r2SCAN+rVV10 run on O4Pb3 in No. 2 finished: volume = 17.6 Å³ per atom [experiment: O4Pb3 (Pbam): volume 18.21 Å³/atom (240 K, diffraction)]